Compound	Symmetry	Case	Functional	Remark	Result	experiment
LaAsTe	Pnma, no. 62	(0 1 0) surface, 4.1 Å slab	PBEsol+D3	-	ionisation energy 5.0 eV	-
Ba2SrHfTi2O9	Cmmm, no. 65	-	r²SCAN	doubtful	hole effective mass (harmonic mean over directions) 1.246 m_0	-
rock-salt magnesia	-	-	PBE	-	density 3.495 g/cm3; average nearest-neighbor distance 2.123 angstrom; mean interatomic distance between magnesium and its 6 nearest neighbouring atoms 2.123 angstrom	density = 3.58 g/cm³ (periclase, 298 K)
Ag2CoSn	P4/nmm, no. 129	(1 0 0) surface, 6.1 Å slab	PBE	-	vacuum work function 4.3 eV	-
BaHfO2S	P4mm, no. 99	neutral O monovacancy (VO), 30-atom supercell, referenced to the pure elements	r²SCAN	doubtful: it includes the strain energy of another functional's geometry	defect formation energy 7.0 eV	-
NiTe	R-3m	sheet, 1 layer	PBE+D3(BJ)	-	formation enthalpy 0.0 eV per atom	-
TiTaSi4	P2/c, no. 13	(0 0 1) surface, 8.3 Å slab	PBEsol	-	vacuum work function 4.3 eV	-
rock-salt lead(II) selenide	-	neutral Se monovacancy (VSe), in the selenium-rich limit, using a cell of 32 atoms	PBEsol	-	defect formation energy 2.2 eV	-
Co23B6	Fm-3m, no. 225	Fe atom occupying a Co lattice site (FeCo) (next to 4 Co), 1-in-23 replacement	PBEsol	-	lattice parameter a 10.27 angstrom; ⟨d⟩ from the doped site to its 4 NNs 2.327 angstrom; atomic volume change ΔΩ/Ω0 0.073 %	-
Bi2S2BrCl	Pmn21, no. 31	-	LDA	doubtful: it includes the strain energy of another functional's geometry	energy of mixing ΔE_mix (reference states: BiSBr and BiSCl, both in space group Pnma) 2.269 meV/atom	-
InAlSb2	R3m, no. 160	(11-20) surface, 9.1 Å slab	PBE	-	average nearest-neighbor distance 2.732 angstrom; height difference between the highest and lowest nuclei in the film 7.738 angstrom; minimum interatomic distance 2.682 angstrom	-
K4Mg4Sb3As	I4mm	-	PBEsol	doubtful	relative permittivity εr (electronic contribution, averaged over directions) 7.582; polarization-averaged long-wavelength refractive index 2.754	-
Be3La2As4	P-6m2, no. 187	-	SCAN	doubtful: it includes the strain energy of another functional's geometry	formation enthalpy -0.7 eV per atom	-
GeSe2	P-3m1	Al substituting for Ge, 1 in 9	rev-vdW-DF2	doubtful	mean density of states in a window of roughly ±0.4 eV centred on EF 0.389 states/eV per atom	-
Li2GeTeO6	R3	-	PBEsol	-	density 4.919 g/cm3; average nearest-neighbor distance 1.934 angstrom; lattice parameter a 5.029 angstrom; c 14.34 angstrom; mean interatomic distance between lithium and its 6 nearest neighbouring atoms 2.201 angstrom	a = 4.996, c = 14.335 Å (single crystal, 273 K, single-crystal X-ray diffraction)
MgZnSe2	P3m1, no. 156	-	PET-OMat-S+D3(BJ) (machine-learned potential)	-	frequency of the lowest Γ-point optical mode (negative values denote imaginary frequencies) 49.09 cm-1	-